| formula | space group | system | functional | remark | result | measured |
|---|---|---|---|---|---|---|
| Mg3 O4 Zn1 | P4/mmm | at p = 2.5 GPa | DFT (PBEsol) | - | ΔV/V -1.440 % | - |
| Al4 As3 P1 | Pmm2 | - | DFT (r2SCAN) | without LO-TO splitting | highest phonon wavenumber at q = 0 (without LO–TO splitting) 420 cm⁻¹ | - |
| Ca4 Mo1 Ni6 O16 | Fmm2 | - | PBE+U | - | calculated band gap on the k-point mesh, which may exceed the true gap (0 if below 0.1 eV) 1.75 eV | - |
| Ge1 Pb4 Sn1 | P3m1 | at p = 1 GPa | MS2 | - | D(E) averaged from about 0.2 eV below to about 0.2 eV above E_F 0.211 states/eV per atom | - |
| O4 Si1 Sn1 | Pmmm | - | DFT (PBE) | - | volume per atom 10.4 Å^3/atom | - |
| Ni2 Se1 Te1 | P-4m2 | - | DFT (r2SCAN) | - | D(E) averaged from about 0.4 eV below to about 0.4 eV above E_F 0.912 states/eV per atom | - |
| C1 Mn6 Se1 Zn2 | P4/mmm | - | MACE-MPA-0 (machine-learned potential) | - | volume per atom 14.3 Å^3/atom | - |
| In5GaP6 | Pm | - | DFT (r2SCAN) | doubtful: it includes the strain energy of another functional's geometry | ΔE_f -0.39 eV per atom | - |
| As1 Ni1 Sr1 | P213 | - | DFT (PBE) | - | a 6.402 angstrom | - |
| Ag5CuSn2 | P21/m | +2.4% uniaxial strain along [001], other dimensions held | DFT (PBEsol) | - | D(E) averaged from about 0.4 eV below to about 0.4 eV above E_F 0.260 states/eV per atom; strain energy 3.753 meV/atom; uniaxial stress (tension positive) 2.907 GPa | - |
| In6Ga2Se5S3 | Pm | -2.4% biaxial strain in the (001) plane, other dimensions held | DFT (LDA) | - | calculated E_g 0.87 eV | - |
| fluorite-type copper dialuminide | - | - | DFT (PBE) | - | incompressibility 95 GPa | CuAl2 (I4/mcm): bulk modulus = 113.4 GPa (4.2 K, ultrasonic pulse-echo) |